Calculations on tetragonal yttrium disilicide ((001) in-plane biaxial strain of +0.5%) with r2SCAN yield a lattice constant a of 3.997 Å, a lattice constant c of 14.45 Å, a density of 4.175 g/cm³, a mean distance to the nearest neighbour of 2.586 Å, a shortest distance from Y to its first shell of neighbours of 3.068 Å and a longest distance from Y to its first shell of neighbours of 3.138 Å. Experimentally, unstrained YSi2 (alpha-ThSi2 type, I41/amd) has a = 4.04, c = 13.42 Å. Experimentally, unstrained YSi2 (tetragonal, I41/amd) has a density of 4.39 g/cm³ (theoretical density).
With HSE06, we obtain for monoclinic CaTl2Br4 in C2/m a lattice constant a of 14.62 Å, a lattice constant b of 4.308 Å, a lattice constant c of 9.249 Å, a density of 4.985 g/cm³, a mean distance to the nearest neighbour of 3.007 Å and a β of the conventional cell of 118.5 °.
With r2SCAN, we obtain for orthorhombic Ba2PdCuP2 in Amm2 a lattice constant a of 9.378 Å, a lattice constant b of 4.201 Å, a lattice constant c of 7.282 Å, a density of 5.864 g/cm³, a mean distance to the nearest neighbour of 2.738 Å and a mean distance from Cu to its 3 nearest neighbours of 2.427 Å.
With r2SCAN, we obtain for rhombohedral SrClBr in R-3m a lattice constant a of 5.067 Å, a lattice constant c of 25.30 Å, a density of 3.595 g/cm³, a mean distance to the nearest neighbour of 3.027 Å, a shortest distance from Cl to its first shell of neighbours of 2.971 Å and a longest distance from Cl to its first shell of neighbours of 3.086 Å.
Calculations on CuNiSn in P4/nmm with r2SCAN yield a lattice constant a of 3.849 Å, a lattice constant c of 6.074 Å, a density of 8.894 g/cm³ and a mean distance to the nearest neighbour of 2.558 Å.
Calculations on CdCN2 in R-3m with HSE06 yield a lattice constant a of 3.578 Å, a lattice constant c of 14.53 Å, a density of 4.715 g/cm³, a mean distance to the nearest neighbour of 1.516 Å, a shortest distance from C to its first shell of neighbours of 1.226 Å and a longest distance from C to its first shell of neighbours of 1.226 Å. As measured, it has a = 3.532, c = 14.555 Å (diffraction).
With r2SCAN, we obtain for NbCu in P2/m a lattice constant a of 4.833 Å, a lattice constant b of 2.719 Å, a lattice constant c of 6.920 Å, a density of 8.783 g/cm³, a mean distance to the nearest neighbour of 2.706 Å and a β of the conventional cell of 102.7 °.
Calculations on Ti4Pd in I4/mmm with r2SCAN yield a lattice constant a of 3.093 Å, a lattice constant c of 17.21 Å, a density of 6.010 g/cm³ and a mean distance to the nearest neighbour of 2.754 Å.
With r2SCAN, we obtain for hexagonal lithium phosphide in P63/mmc (under an applied pressure of 3 GPa) (remark: doubtful) a lattice constant a of 4.129 Å. As measured, Li3P (hP8, P63/mmc) at ambient pressure has a = 4.27 Å.
Calculations on GaAl5P6 in P-4m2 (at 2 GPa) with r2SCAN yield a lattice constant a of 3.842 Å, a lattice constant c of 16.27 Å, a density of 2.699 g/cm³, a mean distance to the nearest neighbour of 2.351 Å, a shortest distance from Al to its first shell of neighbours of 2.349 Å and a longest distance from Al to its first shell of neighbours of 2.353 Å.
With r2SCAN, we obtain for monoclinic lead dioxide in C2/m a lattice constant a of 15.58 Å, a lattice constant b of 3.396 Å, a lattice constant c of 5.018 Å, a density of 9.011 g/cm³, a mean distance to the nearest neighbour of 2.164 Å and a β of the conventional cell of 95.16 °. Experimentally, PbO2 (phase not stated) has a density of 9375 kg/m³ (tetragonal).
Calculations on K3NaMoWO8 in P3m1 (+0.5% uniaxial strain along [11-20]) with HSE06 yield a lattice constant a of 6.093 Å, a lattice constant c of 7.679 Å, a density of 3.673 g/cm³, a mean distance to the nearest neighbour of 2.003 Å, a shortest distance from Mo to its first shell of neighbours of 1.743 Å and a longest distance from Mo to its first shell of neighbours of 1.761 Å.
Calculations on MgCd2HgS4 in I-42m (+1% biaxial strain in the (001) plane) with r2SCAN yield a lattice constant a of 5.884 Å, a lattice constant c of 11.52 Å, a density of 4.812 g/cm³, a mean distance to the nearest neighbour of 2.492 Å, a shortest distance from Hg to its first shell of neighbours of 2.578 Å and a longest distance from Hg to its first shell of neighbours of 2.578 Å.
Calculations on WAlO4 in Cmmm with r2SCAN yield a lattice constant a of 6.333 Å, a lattice constant b of 6.635 Å, a lattice constant c of 2.827 Å, a density of 7.682 g/cm³, a mean distance to the nearest neighbour of 1.896 Å and a shortest distance from Al to its first shell of neighbours of 1.894 Å. In experiments on WAlO4 (C2/m), the density is 7.69 g/cm³ (single crystal).
Calculations on SrAgIn in Imm2 with r2SCAN yield a lattice constant a of 4.976 Å, a lattice constant b of 7.995 Å, a lattice constant c of 8.311 Å, a density of 6.234 g/cm³, a mean distance to the nearest neighbour of 3.043 Å and a shortest distance from Ag to its first shell of neighbours of 2.866 Å. In the lab, it shows a = 4.959, b = 7.947, c = 8.519 Å (X-ray diffraction, on the paper's own axes).
Calculations on Rb3TeF in Pm-3m with HSE06 yield a lattice constant a of 5.553 Å, a density of 3.907 g/cm³, a mean distance to the nearest neighbour of 3.007 Å, a shortest distance from Te to its first shell of neighbours of 3.927 Å and a longest distance from Te to its first shell of neighbours of 3.927 Å.
Calculations on Ni2In in Fd-3m with r2SCAN yield a lattice constant a of 6.879 Å, a density of 9.476 g/cm³ and a mean distance to the nearest neighbour of 2.572 Å.
Calculations on A-lanthana with r2SCAN yield a lattice constant a of 3.931 Å, a lattice constant c of 6.120 Å, a density of 6.606 g/cm³, a mean distance to the nearest neighbour of 2.435 Å, a shortest distance from O to its first shell of neighbours of 2.363 Å and a longest distance from O to its first shell of neighbours of 2.724 Å. As measured, it has a = 3.937, c = 6.13 Å (hexagonal) and a density of 6.51 g/cm³ (approximate).
With r2SCAN, we obtain for Ag2PbBr4 in C2/m a lattice constant a of 12.67 Å, a lattice constant b of 4.538 Å, a lattice constant c of 7.882 Å, a density of 5.566 g/cm³, a mean distance to the nearest neighbour of 2.703 Å and a β of the conventional cell of 102.3 °.
With r2SCAN, we obtain for orthorhombic La2YSc in Pmmm a lattice constant a of 3.812 Å, a lattice constant b of 4.482 Å, a lattice constant c of 7.696 Å, a density of 5.199 g/cm³ and a mean distance to the nearest neighbour of 3.477 Å.
With r2SCAN, we obtain for rhombohedral ordered Ga0.5Al0.5P in R3m (under an applied pressure of 6 GPa) a lattice constant a of 3.787 Å, a lattice constant c of 18.55 Å, a density of 3.431 g/cm³, a mean distance to the nearest neighbour of 2.318 Å, a shortest distance from Al to its first shell of neighbours of 2.317 Å and a longest distance from Al to its first shell of neighbours of 2.321 Å.
With r2SCAN, we obtain for rhombohedral ordered HfSi1.5Ge0.5C2 in R3m (under an applied pressure of 6 GPa) a lattice constant a of 3.374 Å, a lattice constant c of 42.17 Å, a density of 6.732 g/cm³ and a mean distance to the nearest neighbour of 1.975 Å.
With r2SCAN, we obtain for monoclinic SrZnInCd2 in C2 a lattice constant a of 6.490 Å, a lattice constant b of 11.97 Å, a lattice constant c of 4.568 Å, a density of 6.520 g/cm³, a mean distance to the nearest neighbour of 2.850 Å and a mean distance from Cd to its 4 nearest neighbours of 2.846 Å.
With r2SCAN, we obtain for IrAsTe in Pmn21 a lattice constant a of 3.939 Å, a lattice constant b of 5.067 Å, a lattice constant c of 6.210 Å, a density of 10.58 g/cm³, a mean distance to the nearest neighbour of 2.531 Å and a shortest distance from As to its first shell of neighbours of 2.486 Å. In experiments on IrAsTe (pyrite-type derivative), the density is 11.19 g/cm³ (298 K, X-ray density).